Computed values

compound	symmetry	case	measured	method	volume [Å³/atom]
Hf2NbCN2	P3m1	-	-	r2SCAN	11.6
Pb2HgTe3	P-3m1	-	-	WC	31.5
K2PdBr4 (potassium tetrabromopalladate(II))	P4/mmm	uniaxial [001] strain of +3%	unstrained K2PdBr4 (P4/mmm): volume 33.79 Å³/atom (diffraction)	r2SCAN	34.6
rhombohedral barium titanate	R3m	+1% biaxial strain parallel to (0001)	unstrained BaTiO3 (R3m): volume 12.84 Å³/atom (diffraction)	PBEsol	13.0
δ-AuSn	-	pressure: 2 GPa	AuSn (P63/mmc) at ambient pressure: volume 22.35 Å³/atom (diffraction)	PBEsol+D3(BJ)	21.3
rock-salt TiN	Fm-3m	+2.4% uniaxial strain along [111]	unstrained TiN (Fm-3m): volume 9.49 Å³/atom (diffraction)	PET-OMAD-S (machine-learned potential)	9.4
Nb7Au	Im-3m	-	-	GFN1-xTB (tight binding)	17.8
D022 vanadium trialuminide	-	uniaxial [110] strain of +1.5%	-	r2SCAN+D3(BJ)-ATM	14.4
half-Heusler ScNiSb	F-43m	-	-	PBEsol	18.3
AlBAs2	P-4m2	-1% biaxial strain parallel to (001)	-	PBEsol	17.7
LuPd2Sn	Fm-3m	-	volume 18.34 Å³/atom (diffraction)	PET-OMAD-S (machine-learned potential)	18.1
Ti3AlC	Pm-3m	-	-	r2SCAN	14.5
Pt3Ga	I4/mcm	-	Pt3Ga (P4/mbm): volume 14.76 Å³/atom (diffraction)	r2SCAN	15.0
rhombohedral ScCuO2	-	-	volume 12.75 Å³/atom (diffraction)	PBEsol	12.5
Al2NP	P-4m2	-	-	PBEsol	14.8
tetragonal perovskite lead titanate	-	-	volume 12.68 Å³/atom (298 K, diffraction)	PBEsol	12.7